| Crystal | Symmetry | Case | Functional | Remark | Result | experimental value |
|---|---|---|---|---|---|---|
| ScPt5P | P4/mmm | - | GGA-PBEsol | - | computed E_gap 0.00 eV | - |
| rhombohedral intermetallic Ba2AuCu | R3m, #160 | - | optB88-vdW | - | ΔH_f -0.45 eV atom⁻¹ | - |
| HfTi3 | P4/mmm | - | GGA-PBEsol | - | cell volume per atom 17.9 Å³ per atom | - |
| Ca2Ga3Ge | Cm | - | DFT-LDA | - | N(E) within ~0.2 eV of E_F 0.380 states/eV per atom | - |
| orthorhombic intermetallic ZrRhPdCu | Pmmm, #47 | - | DFT-LDA | - | N(E) within ~0.2 eV of E_F 0.208 states/eV per atom; Fermi-surface average of v_F 3.984 10⁵ m/s | - |
| monoclinic Cs3RbPd2Te4 (cesium rubidium palladium telluride) | C2, #5 | at 1 GPa | SevenNet-l3i5 (machine-learned potential) | - | cell volume per atom 37.3 Å³ per atom | - |
| orthorhombic intermetallic Cr2NiAu3Pd2 | Fmmm, #69 | - | r²SCAN | - | net magnetization 0.95 μ_B/atom | - |
| monoclinic Li2CrOCl5 | Cm, #8 | - | vdW-DF-cx | - | net magnetization 0.11 μ_B/atom | - |
| zinc blende BeSe | F-43m, #216 | (110)-plane biaxial strain: +0.8% | DFT-LDA | - | energy difference ΔE with respect to the unstrained lattice 1.101 meV per atom; average in-plane stress (tensile positive) 1.483 GPa | - |
| TiTa2Nb2 | C2/m | - | GGA-PBEsol | - | ΔH_f 0.02 eV atom⁻¹ | - |
| tetragonal intermetallic CaLaNi | I4mm, #107 | - | GGA-PBEsol | - | N(E) within ~0.2 eV of E_F 1.135 states/eV per atom; shear modulus (VRH average) 15.31 GPa; Young's modulus (Voigt–Reuss–Hill average) 40.16 GPa; stiffness matrix element C11 81.36 GPa; stiffness matrix element C12 22.78 GPa; stiffness matrix element C13 18.19 GPa | - |
| MgSn2 | R32 | on the lattice of MgIn2 | HSE | - | computed E_gap 0.00 eV | - |
| cubic YSeCl | F-43m, #216 | lattice fixed to that of LaSeCl | evGW@r2SCAN | - | strong-absorption edge at α = 10 × 10⁴ cm⁻¹ 4.965 eV; power reflection coefficient at 589 nm 13.87 %; index of refraction at 589 nm 2.187; k (589 nm) 0.000; index of refraction at 193 nm 2.383; k (193 nm) 1.777 | - |
| orthorhombic intermetallic MoAl2 | Cmmm, #65 | lattice fixed to that of TaAl2 | r²SCAN | - | frequency of the lowest Γ-point optical mode (negative values denote imaginary frequencies) 135.9 cm⁻¹ | - |
| trigonal intermetallic Ni2Ga2Al | P-3m1, #164 | (0001)-plane biaxial strain: +1% | HSE | without LO-TO splitting | maximum zone-center phonon frequency (no LO-TO splitting) 337 cm⁻¹ | - |
| In3AlP3As | Amm2 | - | r²SCAN | - | computed smallest direct gap 1.363 eV | - |
| tetragonal intermetallic AgLa2 | P4/mmm, #123 | - | AM05 | - | cell volume per atom 29.2 Å³ per atom | - |
| rhombohedral ordered Mg0.5Zn0.5O | R3m, #160 | (0001)-plane biaxial strain: -1% | WC | doubtful | reciprocal of the direction-averaged inverse hole effective mass 0.746 m0 | - |
| monoclinic InAlTe3 (indium aluminum telluride) | P21/m, #11 | - | r2SCAN+D3(BJ) | - | frequency of the lowest Γ-point optical mode (negative values denote imaginary frequencies) 20.31 cm⁻¹ | - |
| monoclinic Ba2BiSbO6 | - | uniaxial [100] strain of +1% | r2SCAN+D3(BJ)-ATM+SOC | - | cell volume per atom 15.7 Å³ per atom | unstrained Ba2BiSbO6 (C2/m): volume 15.54 Å³/atom (diffraction) |
| orthorhombic intermetallic Nb5Ni | Cmmm, #65 | (001)-plane biaxial strain: -2% | MACE-MPA-0 (machine-learned potential) | without LO-TO splitting | maximum zone-center phonon frequency (no LO-TO splitting) 220 cm⁻¹ | - |
| tetragonal intermetallic Rh3CuAl4 | P4/mmm, #123 | - | SevenNet-0 (machine-learned potential) | - | cell volume per atom 13.5 Å³ per atom | - |
| tetragonal intermetallic Mg2Ga | P4/nmm, #129 | - | HSE12s | - | N(E) within ~0.2 eV of E_F 0.322 states/eV per atom | - |
| rhombohedral FrLuSe2 (francium lutetium selenide) | R-3m, #166 | - | GGA-PBEsol | - | Debye temperature from elastic constants 191.0 K | - |